Simulation summary

formula, space group, case, theory, remark, result, experiment
monoclinic Mg5Hf13N16 (001), P2/m, slab: large, RPBE, -, ΔE_CO* (RPBE) -0.41 eV, -
hexagonal ZrZn3, P6_3/mmc, temperature: 1000, "PET-MAD, by heating in classical dynamics", -, onset temperature of the first change in average crystal symmetry in MD heating runs using a universal machine-learning potential 406 K, -
KBC7, P6/mmm, -, DFT-r2SCAN, -, formation energy -0.1 eV per atom, -
orthorhombic LaNi2Zn3, Pnma, -, DFT-r2SCAN, -, modulus of rigidity (G) 27 GPa; modulus of elasticity 74 GPa, -
NbCu4In5, P4/mmm, -, DFT-r2SCAN, -, compression modulus 94 GPa, -
cubic WIrAl, F-43m, neutral Va_Al, DFT-r2SCAN, -, change in total supercell magnetisation on introducing a vacancy 0.00 Bohr magnetons, -
orthorhombic ordered GeSe1.5S0.5, I2_12_12_1, -, DFT-HSE06, -, calculated band gap 1.7 eV, -
monoclinic Hf3Pd4As4, Pm, -, DFT-r2SCAN, -, modulus of rigidity (G) 55 GPa; modulus of elasticity 146 GPa, -
cubic Ir2ZnSi, Fm-3m, H_i, DFT-r2SCAN, -, interstitial hydrogen binding energy -0.90 eV; relaxation volume of one H interstitial 6.1 Å³; M_tot(host cell + one H atom) − M_tot(host cell) 0.00 Bohr magnetons, -
tetragonal Sc5Ni2Sb, I4/mcm, -, DFT-r2SCAN, -, compression modulus 80 GPa, -
orthorhombic ReRhIr2, Cmcm, -, DFT-r2SCAN, -, formation energy -0.1 eV per atom, -
cubic TcGe, P2_13, -, DFT-r2SCAN, -, modulus of rigidity (G) 92 GPa; modulus of elasticity 241 GPa, -
tetragonal CdBeS2, I-42d, -, DFT-r2SCAN, -, volume per atom 19 Å³/atom, -
Pt2SnTe3, C2/m, "(001) surface, slab: large", DFT-r2SCAN, -, adsorption energy E_ads of C at the r2SCAN level 4.28 eV; E_ads of CH3 (r2SCAN) 0.39 eV; r2SCAN adsorption energy of C relative to that of CH3 3.89 eV, -
Y7ZnS5, Cmcm, -, DFT-r2SCAN, -, net spin moment 0.0 Bohr magnetons per atom, -
cubic Ba2CdSeO6, Fm-3m, -, DFT-HSE06, -, volume per atom 14 Å³/atom, -
rhombohedral Y5Ge4, R3, -, DFT-r2SCAN, -, net spin moment 0.0 Bohr magnetons per atom, -
tetragonal Cd14TiTe16, P-42m, -, DFT-HSE06, -, calculated band gap 1.7 eV, -
Ba2CeThO6, P21/c, -, DFT-r2SCAN, -, volume per atom 18 Å³/atom, -
trigonal Ca4Zn2As2Te3, P-3m1, -, DFT-HSE06, -, formation energy -1.3 eV per atom, -
orthorhombic TaW2B3 (101), Cmcm, -, DFT-r2SCAN, -, workfunction 4.6 eV, -
tetragonal Sr2Al2S5 (102), P4_12_12, -, DFT-r2SCAN, -, γ_surf 0.6 J/m2, -
Y8BiMn7O24, P-1, -, r2SCAN+U, -, maximum on-site magnetic moment 3.41 Bohr magnetons; μ0M 0.69 T; min(E_non-FM) − EFM 6 meV per magnetic atom, -
CsHgCl3, P32, -, r2SCAN+rVV10, -, volume per atom 31 Å³/atom, CsHgCl3 (P21/c): volume 31.11 Å³/atom (diffraction)
orthorhombic Ac4PoTe5, Pmc2_1, -, DFT-HSE06, -, calculated band gap 0.9 eV, -
beta′-MoO3 (001), -, -, DFT-r2SCAN, -, adsorption energy E_ads of H at the r2SCAN level -0.76 eV, -
trigonal Se2S7, P3_1, -, DFT-HSE06, -, calculated Eg (direct) 3.02 eV, -
orthorhombic AgNbO3, Pbcm, -, DFT-r2SCAN, with most of the surface rearranged, equilibrium crystal shape (ECS) elongation 1.03; equilibrium morphology flatness 1.24; percentage of total facet area from the dominant form in the equilibrium morphology 30 %; mean surface energy of the equilibrium morphology 0.80 J/m2; 5 nm particle formation energy -1.999 eV per atom, -
cubic CaNi6InN2 (110), Fm-3m, NM calculation, DFT-r2SCAN, -, γ_surf 1.2 J/m2, -
Y6PtTe5, P-3m1, -, r2SCAN+D4, -, modulus of rigidity (G) 30 GPa; modulus of elasticity 77 GPa, -
monoclinic BaV2TeO8, P2_1/c, -, DFT-HSE06, -, calculated band gap 3.9 eV, -
tetragonal FeB7As8O32, I-4, -, r2SCAN+U, the magnetic order is undecided, net spin moment 0.1 Bohr magnetons per atom, -